Simulation summary

formula  symmetry  case  functional  remark  result  observed
Sn2SiGe2  R3m  at 8 gigapascals  r2SCAN  -  unit cell dimension a 4.069 angstrom; unit cell dimension c 50.59 angstrom; density 5.640 g/cm3; average nearest-neighbour interatomic distance 2.458 angstrom; shortest bond length from Sn to its first coordination sphere 2.494 angstrom; longest Sn bond length in the first coordination shell 2.705 angstrom  -
ilmenite-type MgGeO3  R-3  -  HSE06  -  unit cell dimension a 4.936 angstrom; unit cell dimension c 13.75 angstrom; density 4.977 g/cm3; average nearest-neighbour interatomic distance 1.892 angstrom; shortest bond length from Mg to its first coordination sphere 2.019 angstrom; longest Mg bond length in the first coordination shell 2.182 angstrom  a = 4.937, c = 13.741 Å (298 K, X-ray powder diffraction), density = 4.97 g/cm³ (ilmenite)
21R-SiC  R3m  -  r2SCAN  -  unit cell dimension a 3.079 angstrom; unit cell dimension c 52.87 angstrom; density 3.222 g/cm3; average nearest-neighbour interatomic distance 1.885 angstrom  a = 3.08, c = 52.89 Å (21R); SiC (phase not stated): density = 3.21 g/cm³ (platelets)
Hg2STe  Pmn2_1  at 1.5 gigapascals  r2SCAN  -  unit cell dimension a 4.373 angstrom; lattice parameter b 8.753 angstrom; unit cell dimension c 6.165 angstrom; density 7.893 g/cm3; average nearest-neighbour interatomic distance 2.608 angstrom; average nearest-neighbor distance at the 4-coordinate Hg site 2.685 angstrom  -
ZrSnS3Te  P3m1  -  r2SCAN+rVV10  -  unit cell dimension a 3.743 angstrom; unit cell dimension c 12.42 angstrom; density 4.779 g/cm3; average nearest-neighbour interatomic distance 2.627 angstrom  -
sphalerite-type cadmium selenide  -  uniaxial strain ε = +3% along [111]  r2SCAN  -  unit cell dimension a 6.163 angstrom; density 5.435 g/cm3; average nearest-neighbour interatomic distance 2.665 angstrom; shortest bond length from Cd to its first coordination sphere 2.665 angstrom; longest Cd bond length in the first coordination shell 2.682 angstrom; mean strain normal to the load axis -0.911 %  unstrained CdSe (sphalerite, F-43m): a = 6.05 Å (298 K), density = 5.674 g/cm³
Ge5C  P21  +1.5% uniaxial strain along [010]  r2SCAN  -  unit cell dimension a 5.583 angstrom; lattice parameter b 6.218 angstrom; unit cell dimension c 5.985 angstrom; density 5.999 g/cm3; average nearest-neighbour interatomic distance 2.188 angstrom; shortest bond length from C to its first coordination sphere 2.031 angstrom  -
SrAuGa2Sn  Imm2  -  PBEsol  -  unit cell dimension a 4.323 angstrom; lattice parameter b 4.645 angstrom; unit cell dimension c 11.29 angstrom; density 7.954 g/cm3; average nearest-neighbour interatomic distance 2.761 angstrom  -
TiRh2  Cmmm  -  r2SCAN  -  unit cell dimension a 3.843 angstrom; lattice parameter b 11.92 angstrom; unit cell dimension c 3.727 angstrom; density 9.868 g/cm3; average nearest-neighbour interatomic distance 2.639 angstrom; shortest bond length from Rh to its first coordination sphere 2.606 angstrom  -
AlB2N3  I-4m2  biaxial ε∥ = +2.25%, (110) plane  r2SCAN  -  unit cell dimension a 2.721 angstrom; unit cell dimension c 12.16 angstrom; density 3.346 g/cm3; average nearest-neighbour interatomic distance 1.664 angstrom; shortest bond length from N to its first coordination sphere 1.628 angstrom; longest N bond length in the first coordination shell 1.635 angstrom  -
Fr2NbSeCl5  I4mm  -  r2SCAN  -  unit cell dimension a 7.530 angstrom; unit cell dimension c 10.67 angstrom; density 4.366 g/cm3; average nearest-neighbour interatomic distance 2.720 angstrom; mean nearest-neighbor distance dNN(Cl) 2.459 angstrom  -
Ag2CdGeS4  I-42m  -  HSE06  -  unit cell dimension a 5.620 angstrom; unit cell dimension c 11.78 angstrom; density 4.721 g/cm3; average nearest-neighbour interatomic distance 2.357 angstrom; shortest bond length from S to its first coordination sphere 2.233 angstrom; longest S bond length in the first coordination shell 2.569 angstrom  Ag2CdGeS4 (orthorhombic): density = 4.827 g/cm³ (calculated from X-ray cell)
Ba2LaTaO6  C2/m  biaxial ε∥ = -1%, (001) plane  r2SCAN  -  unit cell dimension a 10.43 angstrom; lattice parameter b 6.033 angstrom; unit cell dimension c 6.187 angstrom; density 7.153 g/cm3; average nearest-neighbour interatomic distance 2.181 angstrom; shortest bond length from O to its first coordination sphere 1.998 angstrom  -
InAl2P2Sb  P3m1  biaxial ε∥ = +1.2%, (0001) plane  r2SCAN  -  unit cell dimension a 4.147 angstrom; unit cell dimension c 10.18 angstrom; density 3.859 g/cm3; average nearest-neighbour interatomic distance 2.488 angstrom; shortest bond length from In to its first coordination sphere 2.549 angstrom; longest In bond length in the first coordination shell 2.706 angstrom  -
In5Ga2P5As2  R3m  -  HSE06  -  unit cell dimension a 4.127 angstrom; unit cell dimension c 70.95 angstrom; density 4.846 g/cm3; average nearest-neighbour interatomic distance 2.487 angstrom; shortest bond length from As to its first coordination sphere 2.508 angstrom; longest As bond length in the first coordination shell 2.644 angstrom  -
LuCuSi  P6_3mc  biaxial ε∥ = +3%, (0001) plane  r2SCAN  -  unit cell dimension a 4.234 angstrom; unit cell dimension c 6.767 angstrom; density 8.429 g/cm3; average nearest-neighbour interatomic distance 2.599 angstrom; shortest bond length from Si to its first coordination sphere 2.498 angstrom; longest Si bond length in the first coordination shell 2.498 angstrom  -
beta-lead dioxide  -  biaxial ε∥ = +0.5%, (110) plane  r2SCAN  -  unit cell dimension a 4.993 angstrom; unit cell dimension c 3.422 angstrom; density 9.314 g/cm3; average nearest-neighbour interatomic distance 2.171 angstrom; shortest bond length from O to its first coordination sphere 2.164 angstrom; longest O bond length in the first coordination shell 2.189 angstrom  unstrained PbO2 (P42/mnm): a = 4.957, c = 3.387 Å (diffraction); unstrained PbO2 (plattnerite (rutile type), P42/mnm): density = 9.42 g/cm³
VRhSb  F-43m  -  r2SCAN  -  unit cell dimension a 6.046 angstrom; density 8.284 g/cm3; average nearest-neighbour interatomic distance 2.618 angstrom; shortest bond length from V to its first coordination sphere 2.618 angstrom; longest V bond length in the first coordination shell 2.618 angstrom  -
InGa5P5As  P3m1  -  r2SCAN  -  unit cell dimension a 3.931 angstrom; unit cell dimension c 19.32 angstrom; density 4.452 g/cm3; average nearest-neighbour interatomic distance 2.380 angstrom  -
Ta2NbAsP2  Amm2  -  r2SCAN  -  unit cell dimension a 3.356 angstrom; lattice parameter b 10.08 angstrom; unit cell dimension c 5.813 angstrom; density 9.993 g/cm3; average nearest-neighbour interatomic distance 2.552 angstrom; shortest bond length from P to its first coordination sphere 2.538 angstrom  -
Sr4AuGa  P4/mmm  -  r2SCAN  -  unit cell dimension a 3.891 angstrom; unit cell dimension c 14.62 angstrom; density 4.631 g/cm3; average nearest-neighbour interatomic distance 3.315 angstrom  -
Fr2WOCl5  I4mm  -  r2SCAN  -  unit cell dimension a 7.246 angstrom; unit cell dimension c 10.78 angstrom; density 4.830 g/cm3; average nearest-neighbour interatomic distance 2.537 angstrom  -
RbKMgH4  I4mm  at 5 GPa  r2SCAN  -  unit cell dimension a 3.882 angstrom; unit cell dimension c 13.11 angstrom; density 2.571 g/cm3; average nearest-neighbour interatomic distance 2.146 angstrom; shortest bond length from Rb to its first coordination sphere 2.642 angstrom; longest Rb bond length in the first coordination shell 2.793 angstrom  -
CrCoPt2  P4/mmm  -  r2SCAN  doubtful  unit cell dimension a 3.910 angstrom; unit cell dimension c 3.675 angstrom  a = 3.819, c = 3.746 Å (diffraction)